DFT results

## hexagonal tungsten disulphide [P63/mmc, no. 194], +3.6% biaxial strain in (0001), no Poisson relaxation
PBE+D3(BJ) results
calculated smallest direct gap: 1.420 eV
measured: WS2 (P63/mmc): smallest direct gap 1.97 eV (roughly, as the A exciton's energy, at an unstated temperature, by spectroscopic ellipsometry, on exfoliated multilayer flakes)

## HfZrS4 [P2/m], +6.75% shear strain between [010] and [100]
PBE+D3(BJ) results
calculated smallest direct gap: 0.900 eV

## hexagonal zinc(II) oxide [P63/mmc, no. 194]
revPBE results
calculated smallest direct gap: 0.783 eV
measured: ZnO (hexagonal, P63mc): band gap 3.3 eV

## rhombohedral magnesium hafnate [R3m, no. 160]
HSE06 hybrid DFT results
calculated smallest direct gap: 4.118 eV

## tetragonal Cl6KTeTl [P42/mmc, no. 131]
HSE06@PBE results
calculated smallest direct gap: 3.314 eV

## cubic sodium tetrathioarsenate [P-43m, no. 215]
r2SCAN meta-GGA results
calculated smallest direct gap: 3.185 eV

## monoclinic NbO5V [Cm, no. 8], at p = 12 GPa
GGA-PBE results
calculated smallest direct gap: 1.970 eV

## trigonal In4SSe3 [P3m1, no. 156]
HSE06@PBE results
calculated smallest direct gap: 1.110 eV

## hexagonal In2O5Zn2 [P63/mmc, no. 194]
HSE06@PBE results
calculated smallest direct gap: 2.327 eV

## rhombohedral B2NP [R3m, no. 160]
SCAN results
calculated smallest direct gap: 1.575 eV

## monoclinic InN2Sc [C2/m, no. 12], +0.75% shear deformation between [001] and [010]
r2SCAN meta-GGA results
calculated smallest direct gap: 1.880 eV

## ScGeSe2I [I-4m2], -2.4% biaxial strain in the (001) plane
PW91 results
calculated smallest direct gap: 0.849 eV

## cubic HfO6SnSr2 [Fm-3m, no. 225]
rVV10 results
calculated smallest direct gap: 4.009 eV

## rhombohedral BGaP2 [R3m, no. 160]
GW (G0W0@PBE) results
calculated smallest direct gap: 1.926 eV

## Ge3Si [P63mc]
revTPSS results
calculated smallest direct gap: 0.220 eV

## orthorhombic Br2HMgRb [Pmmm, no. 47]
PBE+U results
calculated smallest direct gap: 4.145 eV